Calculated properties

Crystal & Space group & experimental value & Method & Result \\
\hline
BLiO12Si5 & P21 & - & HSE06 & calculated Eg (direct) 7.53 eV \\
antifluorite potassium oxide & - & - & HSE06 & calculated Eg (direct) 3.66 eV \\
Cs2NaInF6 & Fm-3m & - & HSE06 & calculated Eg (direct) 7.87 eV \\
Br2Ge2Te & R-3m & - & vdW-DF-cx & calculated Eg (direct) 1.47 eV \\
CdNa2Se2 & Ibam & - & HSE06 & calculated Eg (direct) 2.21 eV \\
Ca(ClO2)2 (calcium chlorite) & C2/m & - & HSE06 & calculated Eg (direct) 4.28 eV \\
KP2Re & P63/mmc & - & HSE06 & calculated Eg (direct) 1.26 eV \\
AlPS4 (aluminum thiophosphate) & P222 & - & HSE06 & calculated Eg (direct) 3.90 eV \\
AuBi2GeTe5 & P2/m & - & HSE06 & calculated Eg (direct) 0.90 eV \\
CsSbSe2 & P21/c & - & HSE06 & calculated Eg (direct) 2.19 eV \\
O6Pb2SnTi & I4mm & - & HSE06 & calculated Eg (direct) 3.80 eV; mass per unit volume 8.69 g/cm³; ΔE vs. competing phases 69 meV atom⁻¹ \\
Cl6GaNS2 & Imm2 & - & HSE06 & calculated Eg (direct) 2.77 eV \\
LuMoN3 & Pna21 & - & HSE06 & calculated Eg (direct) 2.18 eV \\
B2CLiN & Pmma & - & HSE06 & calculated Eg (direct) 2.79 eV \\
BrO4Y3 & Cmcm & - & r2SCAN+rVV10 & calculated Eg (direct) 4.92 eV \\
AcBiF6 & Pm-3 & - & HSE06 & calculated Eg (direct) 5.79 eV \\
AlNbO6PbSr & F-43m & - & HSE06 & calculated Eg (direct) 4.47 eV; calculated electronic band gap Eg with SOC included 4.17 eV \\
ClIN2Si2 & Pc & - & HSE06 & calculated Eg (direct) 5.01 eV \\
LiInO2 (lithium indium oxide) & R-3m & - & HSE06 & calculated Eg (direct) 4.15 eV; mass per unit volume 5.87 g/cm³; ΔE vs. competing phases 21 meV atom⁻¹ \\
CaGeSr & Pnma & - & HSE06 & calculated Eg (direct) 0.87 eV; mass per unit volume 3.59 g/cm³; ΔE vs. competing phases -31 meV atom⁻¹ \\
B2CdO6Ti & P-31c & - & HSE06 & calculated Eg (direct) 4.50 eV \\
In3O3(BO3) & P63/m & - & r2SCAN & calculated Eg (direct) 2.48 eV \\
Lu2O5Zr & I-4m2 & - & HSE06 & calculated Eg (direct) 4.53 eV \\
KN2Ta & Cm & KN2Ta (Pbca): band gap 2.5 eV (powder, diffuse reflectance) & HSE06 & calculated Eg (direct) 3.12 eV \\
HNNa2O4 & Cm & - & HSE06 & calculated Eg (direct) 4.67 eV \\
Na3TaO4 (sodium orthotantalate) & C2/m & - & HSE06 & calculated Eg (direct) 6.38 eV; mass per unit volume 5.31 g/cm³ \\
NaBiS2 (sodium bismuth sulfide) & I41/amd & NaBiS2 (alloy, Fm-3m): band gap 1.4 eV (nanostructure, optical absorption) & HSE06 & calculated Eg (direct) 1.30 eV \\
Pb2InNbO6 (lead indium niobate) & R3 & - & HSE06 & calculated Eg (direct) 3.95 eV; mass per unit volume 8.58 g/cm³ \\
Cd2LaNaO4 & P2/m & - & HSE06 & calculated Eg (direct) 3.40 eV; mass per unit volume 6.59 g/cm³ \\
Y2HgS4 & Fd-3m & - & HSE06 & calculated Eg (direct) 1.25 eV; calculated electronic band gap Eg with SOC included 1.22 eV \\
cubic perovskite cesium tin fluoride & - & - & HSE06 & calculated Eg (direct) 2.32 eV \\
InOCl (indium oxychloride) & Pmmn & - & HSE06 & calculated Eg (direct) 4.29 eV \\